Compound & Symmetry & Case & Method & Mean atomic volume [Å3/atom] & experiment \\
\hline
Co$_{2}$P$_{2}$Sr & I4/mmm & - & PET-OMat-S (machine-learned potential) & 16.6 & volume 16.71 Å³/atom (diffraction) \\
SnGeO4 & I41/a & - & DFT (PBEsol) & 10.4 & - \\
BN (boron nitride) & P6$_{3}$/mmc & - & rVV10 & 9.2 & volume 9.04 Å³/atom (diffraction) \\
Pb3ZrSn2O9 & Pmm2 & - & LAK & 14.4 & - \\
Dy$_{2}$IrNi & Fm$\bar{3}$m & +1% uniaxial deformation along [001] & DFT (PBEsol) & 18.7 & - \\
AlInN$_{3}$Y & C2/m & - & PET-OMat-S+D3(BJ) (machine-learned potential) & 11.7 & - \\
CNb$_{4}$P$_{3}$ & Pmmm & under 5 GPa & PET-MAD-S 1.6 (machine-learned potential) & 14.7 & - \\
CdSiZn & P$\bar{6}$m2 & under 4 GPa & PET-MAD-S 1.6 (machine-learned potential) & 17.7 & - \\
rock-salt yttrium monoselenide & Fm$\bar{3}$m & under biaxial strain of -1.2% in the (001) plane & DFT-LDA & 21.9 & unstrained YSe (Fm-3m): volume 23.76 Å³/atom (diffraction) \\
Fe$_{2}$O$_{12}$S$_{3}$ & R$\bar{3}$ & under biaxial strain of -2% in the (0001) plane & DFT (PBEsol) & 12.7 & unstrained Fe2O12S3 (R-3): volume 12.77 Å³/atom (diffraction) \\
Hf$_{2}$MoN$_{4}$W & C2/m & -1.2% uniaxial deformation along [010] & r2SCAN meta-GGA & 10.8 & - \\
InGa4AlSb6 & P3m1 & - & DFT (PBE) & 31.2 & - \\
Mg$_{3}$O$_{8}$Zn$_{5}$ & Cm & - & PET-OMat-S+D3(BJ) (machine-learned potential) & 12.0 & - \\
C$_{2}$PbSi & P6$_{3}$mc & - & PET-OMat-S (machine-learned potential) & 14.4 & - \\
C$_{4}$Si$_{3}$Ti & P3m1 & - & GFN1-xTB (tight binding) & 11.3 & - \\
Tb4FeGa6Ge6 & Im-3m & - & DFT (PBE) & 18.9 & - \\
rock-salt titanium monocarbide & - & under 3 GPa & DFT (PBEsol) & 9.8 & TiC (Fm-3m) at ambient pressure: volume 10.13 Å³/atom (diffraction) \\
Ge$_{5}$Si & P$\bar{3}$m1 & - & PET-MAD-S 1.6 (machine-learned potential) & 22.4 & - \\
HfO$_{8}$Zr$_{3}$ & Amm2 & under biaxial strain of -2% in the (001) plane & r2SCAN meta-GGA & 10.9 & - \\
Hg$_{3}$Se$_{8}$Zn$_{5}$ & Pm & under biaxial strain of -1% in the (001) plane & Stillinger-Weber (force field) & 24.4 & - \\
Hf2TiN3 & C2/m & +1.2% uniaxial strain along [001] & PET-OMAD-S (machine-learned potential) & 10.8 & - \\
Ba$_{2}$O$_{6}$SnTi & Fm$\bar{3}$m & - & DFT (PBE) & 13.8 & - \\
CN$_{2}$Ti$_{2}$V & C2/m & - & GFN1-xTB (tight binding) & 8.7 & - \\
CdHgSe$_{3}$Zn & Imm2 & -1.5% uniaxial deformation along [100] & Stillinger-Weber (force field) & 25.9 & - \\
AgCl$_{6}$K$_{2}$Lu & Fm$\bar{3}$m & under 4 GPa & PBE+D3(BJ) & 25.7 & - \\
F$_{2}$H$_{2}$InSc & R3m & - & rev-vdW-DF2 & 15.7 & - \\
AlN (aluminium nitride) & - & under biaxial strain of -0.75% in the (0001) plane & PET-OMAD-S+D3(BJ) (machine-learned potential) & 10.2 & unstrained AlN (P63mc): volume 10.43 Å³/atom (diffraction) \\
InN$_{4}$ScY$_{2}$ & C2/m & -1.2% uniaxial deformation along [001] & DFT-LDA & 12.7 & - \\
HfO$_{4}$Pb & P$\bar{4}$m2 & - & PW91 & 12.7 & - \\
C$_{4}$LuRu$_{6}$Y & P6/mmm & - & DFT (PBE) & 12.6 & - \\
CdO$_{2}$Zn & P$\bar{4}$m2 & - & DFT (PBE) & 14.4 & - \\
Ba2OTe & R-3m & +0.75% biaxial strain in the (11-20) plane & SevenNet-0 (machine-learned potential) & 31.6 & unstrained Ba2OTe (P4/nmm): volume 31.49 Å³/atom (200 K, diffraction) \\